Simulation summary

Experiment gives NiGe (Pnma) a = 5.381, b = 3.428, c = 5.811 Å (diffraction, on the paper's own axes). We ran LDA on MnP-type nickel germanide and found that its a-axis lattice constant is 5.245 Å, its b-axis length is 3.430 Å, its unit cell dimension c is 5.684 Å, its ρ is 8.529 g/cm^3, its average nearest-neighbor distance ⟨d$_{NN}$⟩ is 2.302 Å and its minimum atomic pair distance r$_{min}$ is 2.302 Å.
Measurements on GaS (3-layer polytype, R-3m) find a band gap of 2.55 eV (film, room-temperature photoluminescence). When a 2D form of GaS (gallium(II) sulfide) in R$\bar{3}$m, No. 166 (3 layers) is calculated with rev-vdW-DF2, the theoretical direct gap E$_{g}$,dir is 1.757 eV.